Simulation summary

Compound; Space group; measured; Method; Static permittivity
orthorhombic cadmium orthosilicate; Pnma; -; HSE06 hybrid DFT; 9.3
Li2MgGeTe4; I-4; -; HSEsol; 8.0
tetragonal barium tungsten oxide; -; static permittivity = 8.1 (scheelite, ceramic, microwave frequency); r2SCAN0; 8.3
monoclinic Mg2Nb2VO8; C2/c; -; r2SCAN+U, with HSE06's ε∞; 14.6
tetragonal Ca3MgSe4; P4/mmm; -; HSEsol; 27.7
monoclinic Li3Ba2NbN4; C2/c; -; r2SCANh; 17.6
orthorhombic RaTi2O5; Pnma; -; r2SCANh; 18.2
tetragonal ordered MgTe0.8Se0.2; I-4m2; -; HSEsol; 7.3
SrGa2S4; Cccm; SrGa2S4 (orthorhombic, Fddd): static permittivity = 14; r2SCAN meta-GGA; 8.8
orthorhombic Ca3CdO4; Cmmm; -; r2SCANh; 14.2
LaAsO4; I41/a; -; r2SCANh; 13.8
Ca2TiO4; P4122; -; r2SCANh; 16.5
zircon-type terbium chromate(V); -; -; HSE06 hybrid DFT; 13.3
orthorhombic Ta3O7F; Cmm2; -; r2SCANh; 50.4
dolomite-type BaSn(BO3)2; -; static permittivity = 8.5 (dolomite type, ceramic, at 1 MHz); r2SCANh; 9.9
orthorhombic Gd3AsO7; Pnma; -; r2SCAN, with HSE06's ε∞; 20.2
orthorhombic Cs2Te2; Pbam; -; HSEsol; 8.1
orthorhombic LiSi2N3; Cmc2_1; -; HSE06 hybrid DFT; 8.4
tetragonal AgAlGeSe4; I-4; -; r2SCANh; 8.8
rhombohedral CdAlSbTe; R3m; -; r2SCANh; 10.8
orthorhombic BaAu2GeSe4; C222_1; -; r2SCAN+rVV10; 12.7
orthorhombic Sc2SnO5; Amm2; -; r2SCAN meta-GGA; 11.5
pyroxene CaMnGe2O6; -; -; r2SCAN+U, with HSE06's ε∞; 9.6
orthorhombic magnesium silicon nitride; Pna2_1; static permittivity = 10 (powder); DFT (PBEsol); 8.8
orthorhombic NaAl5Ti2O12; Pbam; -; r2SCANh; 17.6
double perovskite NiMnIn2O6; -; -; r2SCAN+U, with PBEsol+U's ε∞; 24.3
scheelite-type silver pertechnetate; -; -; r2SCAN meta-GGA; 9.0
monoclinic Ba2LaTaO6; C2/m; Ba(La0.5Ta0.5)O3 (alloy): static permittivity = 27.1 (ceramic, at 8.7 GHz); r2SCAN0; 35.2
monoclinic Mo3Sb2O12; P2_1/c; -; HSE06 hybrid DFT; 15.6
LuMoO4; C2/c; -; r2SCAN+U, with HSE06's ε∞; 19.5
tetragonal TiSn2O4; P4_2/mbc; -; r2SCAN meta-GGA; 94.7
cubic barium metastannate; -; static permittivity = 20 (perovskite, ceramic); r2SCANh; 17.4